Calculations on RhMnCaP<sub>2</sub> [I-4m2] (under uniaxial strain of -0.5% in the [100] direction) with DFT-HSE06 yield a lowest optical phonon at the zone centre (negative if imaginary) of 181.9 cm⁻¹. With DFT (LDA), we obtain for Pd<sub>3</sub>Co [P4/mmm] (biaxial ε<sub>∥</sub> = -1%, (001) plane) a density of states within about 0.2 eV of the Fermi level of 1.026 states/eV per atom, a spin polarisation near the Fermi level of -42.46 %, a largest spin moment on one atom of 1.897 μB, an energy relative to the unstrained cell of 1.959 meV/atom and a mean in-plane stress, positive in tension of -2.643 GPa. Experimentally, unstrained Pd3Co (phase not stated) has an ordered moment of 2 μB (for Co, neutron diffraction). With evGW@r2SCAN, we obtain for PtO<sub>2</sub> [P6<sub>3</sub>mc] (biaxial ε<sub>∥</sub> = +2%, (0001) plane) a theoretical band gap of 2.83 eV. As measured, PtO2 (P-3m1) has a band gap of 1.3 eV (film, optical). Calculations on AlCu<sub>2</sub>Ag [I-4m2] with DFT (LDA) yield a formation energy of -0.12 eV per atom. With DFT-PBEsol, we obtain for SnAlS<sub>2</sub> [R-3m] a density of states within about 0.2 eV of the Fermi level of 0.176 states/eV per atom, a mean Fermi velocity of 8.675 10⁵ m/s, a shear modulus (Hill average) of 26.97 GPa, a Young's modulus (Hill average) of 71.66 GPa, an elastic constant C11 of 124.2 GPa and an elastic constant C12 of 42.32 GPa. With PET-OMat-S (machine-learned potential), we obtain for CuPdLa<sub>2</sub>Ge<sub>2</sub> [P-6m2] (remark: without LO-TO splitting) a highest zone-center phonon of 211 cm⁻¹. Calculations on ordered Zn<sub>0.2</sub>Cd<sub>0.8</sub>S<sub>0.4</sub>Se<sub>0.6</sub> [R3m] (biaxial ε<sub>∥</sub> = -1%, (0001) plane) with DFT-PBEsol yield a theoretical smallest direct gap of 0.486 eV. Calculations on MoNbTaP<sub>3</sub> [R3] with PET-MAD-S 1.6 (machine-learned potential) (remark: without LO-TO splitting) yield a highest zone-center phonon of 362 cm⁻¹. With DFT-r2SCAN, we obtain for Sc4In2GaN7 [R3m] an electron effective mass of 0.48 electron masses. Calculations on AlBaLiSb<sub>2</sub> [I-4m2] with ωB97X yield a theoretical band gap of 4.56 eV. Calculations on Pd5SiP [P4/mmm] with PET-OMat-S (machine-learned potential) yield a volume of 14.8 Å³ per atom. With DFT-PBEsol, we obtain for Ga<sub>2</sub>Na<sub>2</sub>OSe<sub>3</sub> [C2] (uniaxial [010] strain of +1%, laterally clamped) an energy relative to the unstrained cell of 0.450 meV/atom and a uniaxial stress, positive in tension of 0.647 GPa. With PET-OMat-S (machine-learned potential), we obtain for Al<sub>2</sub>CuRh [Fm-3m] a volume of 13.5 Å³ per atom. With GFN1-xTB (tight binding), we obtain for ordered Sn<sub>0.125</sub>Si<sub>0.875</sub> [P3m1] (biaxial ε<sub>∥</sub> = +2.4%, (0001) plane) a volume of 23.9 Å³ per atom. With PBEsol+U, we obtain for CuBa<sub>2</sub>O<sub>2</sub>I [R-3m] a volume of 26.7 Å³ per atom. Experiment gives CuBa2O2I (P21/m) a volume of 28.10 Å³/atom (diffraction). With DFT-PBEsol, we obtain for Al<sub>3</sub>AgNi<sub>2</sub> [Cmmm] a lowest optical phonon at the zone centre (negative if imaginary) of 66.36 cm⁻¹. Calculations on GdGeO [C2/m] with DFT-r2SCAN yield a volume of 18.3 Å³ per atom. With PET-MAD-S 1.6 (machine-learned potential), we obtain for LiAuTiMg [F-43m] (remark: without LO-TO splitting) a highest zone-center phonon of 365 cm⁻¹. With DFT (LDA), we obtain for WReTeSe3 [Pmn21] (remark: doubtful: it includes the strain energy of another functional's geometry) a formation energy of -0.25 eV per atom. Calculations on ordered Mg<sub>0.25</sub>Cd<sub>0.25</sub>Hg<sub>0.5</sub>Te [P-42m] with DFT-r2SCAN yield a hole mass (harmonic mean over directions) of 0.165 m_e. Calculations on AgY<sub>2</sub>F<sub>8</sub> [C2/m] with DFT-PBEsol yield a bulk modulus of 56 GPa. Calculations on SiTeS [Ima2] with PET-OMat-S+D3(BJ) (machine-learned potential) yield a bulk modulus of 15 GPa. Calculations on B<sub>3</sub>AlN<sub>2</sub>As<sub>2</sub> [Cm] with MS-PBEl yield a formation energy of -0.18 eV per atom. Calculations on TaV2MoSe6 [R3] (at 5 GPa) with DFT-r2SCAN (remark: doubtful) yield a lowest optical phonon at the zone centre (negative if imaginary) of 73.54 cm⁻¹. Calculations on zinc-blende ZnS [F-43m] (applied [110]–[001] shear of +6.75%) with DFT-PBEsol yield a lowest optical phonon at the zone centre (negative if imaginary) of 272.3 cm⁻¹, a mean electronic relative permittivity of 6.111 and a long-wavelength refractive index (mean over directions) of 2.472. Experimentally, unstrained ZnS (cubic, F-43m) has an electronic permittivity of 5.13 and a refractive index of 2.4 (at 632 nm, 298 K). Calculations on MgLaCu2Al [I-4m2] with HSEsol yield a density of states within about 0.2 eV of the Fermi level of 0.624 states/eV per atom. With DFT-r2SCAN, we obtain for ErMnIr4 [F-43m] (on the lattice of ErMnCo4) a density of states within about 0.2 eV of the Fermi level of 0.794 states/eV per atom, a spin polarisation near the Fermi level of -10.55 % and a largest spin moment on one atom of 4.045 μB. Calculations on D019 Mn<sub>3</sub>Ge (under uniaxial strain of -2.25% in the [0001] direction) with HISS yield a density of states within about 0.2 eV of the Fermi level of 0.445 states/eV per atom, a spin polarisation near the Fermi level of -54.61 % and a largest spin moment on one atom of 4.405 μB. Experiment gives unstrained Mn3Ge (D0_19, P63/mmc) an ordered moment of 2.4 μB (for Mn, 77 K, composition Mn3.4Ge). Calculations on AgAl<sub>2</sub>BaSi [I4mm] with WC yield a formation energy of -0.39 eV per atom. With PBEsol+D3(BJ), we obtain for AlBa<sub>2</sub>O<sub>3</sub>Br [P4/nmm] an electron effective mass of 0.47 electron masses. Calculations on La<sub>2</sub>PTe [R-3m] with DFT (LDA) yield a formation energy of -1.68 eV per atom. With DFT-HSE06, we obtain for Zr<sub>3</sub>Sr<sub>2</sub>O<sub>8</sub> [C2/m] a volume of 15.3 Å³ per atom.